Calculated properties

With DFT (LDA), we obtain for ScAlO3 (R3c) a calculated widest band gap in the vicinity of the Fermi level of 4.623 eV and a calculated energy separation between the highest filled and lowest empty states of 4.623 eV.
With HSE06@PBE, we obtain for an As atom occupying a S lattice site (next to 1 Cd and 3 Mg) in ordered Mg0.5Cd0.5S (R3m) (1 in 14) a calculated widest band gap in the vicinity of the Fermi level of 1.433 eV, a calculated energy separation between the highest filled and lowest empty states of 0.911 eV, a M_tot per cell of 1 μB and a maximum site-projected spin moment of 0.212 μB.
With LAK, we obtain for a N atom occupying an O lattice site (next to 4 Mg and 2 Zn) in ordered Mg0.75Zn0.25O (Pm-3m) (12.5% N) (remark: doubtful: the moment doesn't fit the electron count, so bands are partly filled on this k-mesh) a calculated widest band gap in the vicinity of the Fermi level of 2.255 eV and a calculated energy separation between the highest filled and lowest empty states of 0.000 eV.
Calculations on a neutral Te vacancy (3-fold site) in Sb4Se3Te3 (P-1) (30-atom cell) with DFT (LDA) yield a calculated widest band gap in the vicinity of the Fermi level of 0.299 eV and a calculated energy separation between the highest filled and lowest empty states of 0.299 eV. Measurements on undoped Sb2Se1.5Te1.5 (alloy) find an optical gap of 0.09 eV (optical properties).
Calculations on a neutral vacant Ga site in AlGaInN3 (Pmm2) (24-atom cell) with HSE06@PBE (remark: doubtful) yield a calculated widest band gap in the vicinity of the Fermi level of 0.576 eV.
With DFT (LDA), we obtain for GaAlPAs (P3m1) a calculated widest band gap in the vicinity of the Fermi level of 1.079 eV and a calculated energy separation between the highest filled and lowest empty states of 1.079 eV.
Calculations on a neutral vacant Si site (site 2 of 2) in Ge2HfN8Si2Sn (P1) (28-atom cell) with HSE06@PBE yield a calculated widest band gap in the vicinity of the Fermi level of 1.045 eV, a calculated energy separation between the highest filled and lowest empty states of 1.045 eV, a M_tot per cell of 4 μB and a maximum site-projected spin moment of 0.289 μB.
Calculations on a C atom occupying a P lattice site in B2NP (P-4m2) (1 in 8) with DFT-PBEsol yield a calculated widest band gap in the vicinity of the Fermi level of 0.539 eV and a calculated energy separation between the highest filled and lowest empty states of 0.000 eV.
With DFT-PBEsol, we obtain for a neutral Al vacancy (site 2 of 2) in Sc3InAl2N6 (C2) (36-atom cell) (remark: doubtful: the moment doesn't fit the electron count, so bands are partly filled on this k-mesh) a calculated widest band gap in the vicinity of the Fermi level of 1.240 eV and a calculated energy separation between the highest filled and lowest empty states of 0.000 eV.
Calculations on Bi3SeTe2 (P3m1) with DFT-HSE06 yield a calculated widest band gap in the vicinity of the Fermi level of 0.409 eV and a calculated energy separation between the highest filled and lowest empty states of 0.409 eV.
With DFT-HSE06, we obtain for La3O6Y (Pm) a calculated widest band gap in the vicinity of the Fermi level of 5.340 eV and a calculated energy separation between the highest filled and lowest empty states of 5.340 eV.
Calculations on CdZnSeTe (Cm) with HSE06@PBE yield a calculated widest band gap in the vicinity of the Fermi level of 0.871 eV and a calculated energy separation between the highest filled and lowest empty states of 0.871 eV.
With DFT-HSE06, we obtain for CuNaSe (P4/nmm) a calculated widest band gap in the vicinity of the Fermi level of 1.271 eV and a calculated energy separation between the highest filled and lowest empty states of 1.271 eV.
Calculations on a neutral As-on-In antisite in zinc-blende InAs (F-43m) (32-atom cell) with optB88-vdW yield a calculated widest band gap in the vicinity of the Fermi level of 0.356 eV and a calculated energy separation between the highest filled and lowest empty states of 0.356 eV. In the lab, undoped InAs (F-43m) shows a band gap of 0.35 eV (bulk).
With HSEsol, we obtain for a neutral Si-on-Ge antisite (next to 4 Ge) in Si3Ge5 (P-43m) (32-atom cell) a calculated widest band gap in the vicinity of the Fermi level of 0.919 eV and a calculated energy separation between the highest filled and lowest empty states of 0.919 eV.
Calculations on ilmenite-type ZnGeO3 (R-3) with AM05 yield a calculated widest band gap in the vicinity of the Fermi level of 2.461 eV and a calculated energy separation between the highest filled and lowest empty states of 2.461 eV.
With rSCAN, we obtain for a 2D form of MoS6W2 a calculated widest band gap in the vicinity of the Fermi level of 1.737 eV and a calculated energy separation between the highest filled and lowest empty states of 1.737 eV.
With GFN1-xTB (tight binding), we obtain for a Sb atom occupying a Se lattice site in ordered MoS1.5Se0.5 (P-6m2) (1 in 6) (remark: doubtful: it relaxed to a cell whose proportions differ from the given one's by over 8%) a calculated widest band gap in the vicinity of the Fermi level of 0.742 eV and a calculated energy separation between the highest filled and lowest empty states of 0.000 eV. As measured, MoS1.5Se0.5 (alloy, P63/mmc) has an optical gap of 1.79 eV (1 layer, photoluminescence).
With DFT-PBEsol, we obtain for a neutral Li interstitial in PbSb2O6-type SrSb2O6 (P-31m) (27-atom cell) a calculated widest band gap in the vicinity of the Fermi level of 2.919 eV and a calculated energy separation between the highest filled and lowest empty states of 0.000 eV. In the lab, undoped SrSb2O6 (P-31m) shows a band gap of 5.0 eV (powder, optical).
Calculations on a Si atom occupying a Ga lattice site in ordered Al1.5Ga0.5O3 (R3) (1 in 4) with DFT-PBE yield a calculated widest band gap in the vicinity of the Fermi level of 4.333 eV and a calculated energy separation between the highest filled and lowest empty states of 0.000 eV. Measurements on Al1.5Ga0.5O3 (alloy, R-3c) find a band gap of 7.88 eV (film, XPS energy-loss onset).
Calculations on Pb3SSeTe (P3m1) with HSE06@PBE yield a calculated widest band gap in the vicinity of the Fermi level of 0.887 eV and a calculated energy separation between the highest filled and lowest empty states of 0.887 eV.
Calculations on MgTe3Zn2 (P3m1) with HSE06@PBE yield a calculated widest band gap in the vicinity of the Fermi level of 2.237 eV and a calculated energy separation between the highest filled and lowest empty states of 2.237 eV.
With DFT-PBEsol, we obtain for a Cu atom occupying a Zn lattice site (site 3 of 3) in O6SZn3 (R3) (1 in 12) a calculated widest band gap in the vicinity of the Fermi level of 0.883 eV and a calculated energy separation between the highest filled and lowest empty states of 0.000 eV.
With DFT-PBEsol, we obtain for a Sb atom occupying a Ge lattice site in GeN4Si2 (P2_1/m) (1 in 4) a calculated widest band gap in the vicinity of the Fermi level of 1.905 eV and a calculated energy separation between the highest filled and lowest empty states of 0.000 eV.
Calculations on rhombohedral Bi2Se3 with HSE06+D4 yield a calculated widest band gap in the vicinity of the Fermi level of 0.571 eV and a calculated energy separation between the highest filled and lowest empty states of 0.571 eV. As measured, it has a band gap of 0.27 eV (tetradymite, 298 K).
With DFT-PBEsol, we obtain for a neutral vacant As site (site 2 of 2) in ordered AlP0.6As0.4 (Cm) (30-atom cell) a calculated widest band gap in the vicinity of the Fermi level of 0.631 eV and a calculated energy separation between the highest filled and lowest empty states of 0.000 eV.
With PBE0@PBE, we obtain for a neutral Se vacancy in CdZn2S2Se (P3m1) (24-atom cell) a calculated widest band gap in the vicinity of the Fermi level of 2.696 eV and a calculated energy separation between the highest filled and lowest empty states of 2.696 eV.
With DFT-PBEsol, we obtain for B substituting for Si (site 2 of 2) in coesite (SiO2) (C2/c) (1 in 8) a calculated widest band gap in the vicinity of the Fermi level of 5.416 eV and a calculated energy separation between the highest filled and lowest empty states of 0.000 eV. Experimentally, undoped SiO2 (phase not stated) has a band gap of 8.8 eV (approximate value).
Calculations on a Zn atom occupying an In lattice site (site 2 of 2) in bixbyite In2O3 (Ia-3) (1 in 16) with DFT (LDA) yield a calculated widest band gap in the vicinity of the Fermi level of 0.636 eV and a calculated energy separation between the highest filled and lowest empty states of 0.000 eV. As measured, undoped In2O3 (Ia-3) has a band gap of 2.6 eV.
With rev-vdW-DF2, we obtain for neutral antisite Mg on the Cl sublattice (site 1 of 2) in Cl5IMg3 (P31m) (27-atom cell) a calculated widest band gap in the vicinity of the Fermi level of 1.983 eV and a calculated energy separation between the highest filled and lowest empty states of 0.419 eV.
With DFT-PBE, we obtain for a P atom occupying a Te lattice site (site 2 of 3) in Cd2S3Te3Zn4 (Cm) (1 in 9) a calculated widest band gap in the vicinity of the Fermi level of 0.515 eV and a calculated energy separation between the highest filled and lowest empty states of 0.000 eV.
With SCAN, we obtain for alpha-GeTe (R3m) a calculated widest band gap in the vicinity of the Fermi level of 0.527 eV and a calculated energy separation between the highest filled and lowest empty states of 0.527 eV. Experimentally, GeTe (R3m) has an optical gap of 0.8 eV (crystalline, approximate absorption edge, probably Burstein-shifted above the true gap).